Computed values

crystal & symmetry & system & method & remark & result & lab value \\
\hline
monoclinic LiLu2RuO6 & P21/c & -0.8% uniaxial deformation along [010] & PET-OMat-S (machine-learned potential) & - & E_strained − E_unstrained 0.409 meV/atom; applied uniaxial stress (σ > 0 for tension) -1.412 GPa & - \\
MgHgTe2 & P-4m2 & +1% biaxial strain in the (001) plane & vdW-DF-cx & - & lowest q = 0 optical phonon frequency ν_opt (minus sign if imaginary) 24.93 1/cm & - \\
cubic Fe3Ge & Pm-3n & - & r²SCAN & - & DOS within ~0.2 eV of EF 0.374 states/eV per atom; spin polarization near the Fermi level -29.29 %; max. atomic spin moment ms 2.801 μB & Fe3Ge (Pm-3m): ordered moment = 2.2 μB (for Fe, by magnetisation measurements) \\
cubic Na2PbZnF6 & Fm-3m & - & r²SCAN & - & lowest q = 0 optical phonon frequency ν_opt (minus sign if imaginary) -138.2 1/cm; mean electronic dielectric constant ε∞ 2.353; mean long-wavelength refractive index 1.534; refractive index difference ne − no 0.000 & - \\
ScAlWO6 & P-31c & - & PBEsol & - & static dielectric constant 28.7 & - \\
hexagonal Sr2Ag2PAs & P-6m2 & under 4 GPa & PET-MAD-S 1.6+D3(BJ) (machine-learned potential) & - & lowest q = 0 optical phonon frequency ν_opt (minus sign if imaginary) 59.07 1/cm & - \\
hexagonal LuAgO2 & P63/mmc & - & r2SCAN+D3(BJ) & - & lowest q = 0 optical phonon frequency ν_opt (minus sign if imaginary) 19.63 1/cm; mean electronic dielectric constant ε∞ 4.864; mean long-wavelength refractive index 2.205; refractive index difference ne − no -0.067 & - \\
monoclinic MgCd3STe3 & Pm & - & r²SCAN & without LO-TO splitting & maximum zone-center phonon frequency (no LO-TO splitting) 307 1/cm & - \\
rhombohedral LaBiSc2O6 & R3 & using the LaBiAl2O6 cell parameters & SevenNet-l3i5 (machine-learned potential) & - & lowest q = 0 optical phonon frequency ν_opt (minus sign if imaginary) 95.00 1/cm & - \\
rhombohedral Sc2Co3Al & R-3m & - & HSE06 & doubtful: it relaxed to a cell whose proportions differ from the given one's by over 8% & DOS within ~0.2 eV of EF 0.415 states/eV per atom & - \\
rhombohedral HgMg4SSe4 & R3m & - & HSE12s & - & lowest q = 0 optical phonon frequency ν_opt (minus sign if imaginary) 25.82 1/cm & - \\
SC16 gallium monoarsenide & - & +2% uniaxial deformation along [001] & Tersoff (force field) & - & lowest q = 0 optical phonon frequency ν_opt (minus sign if imaginary) 72.49 1/cm & - \\
CdO & Fm-3m & +1.2% biaxial strain in the (001) plane & HISS & - & E_strained − E_unstrained 2.330 meV/atom; mean in-plane stress (negative in compression) 2.350 GPa & - \\
orthorhombic barium aluminum sulfide & Ama2 & - & HSE06 & - & theoretical energy band gap 4.45 eV & BaAl2S4 (cubic, Pa-3): band gap = 4.1 eV \\
Ca2LaSi6 & P6/mmm & - & PBEsol & - & second-order elastic constant C11 92.27 GPa; second-order elastic constant C12 100.4 GPa; second-order elastic constant C13 38.67 GPa; second-order elastic constant C33 90.26 GPa; second-order elastic constant C44 54.81 GPa & - \\
SrIr2P2 & P3221 & - & SevenNet-l3i5 (machine-learned potential) & without LO-TO splitting & maximum zone-center phonon frequency (no LO-TO splitting) 474 1/cm & - \\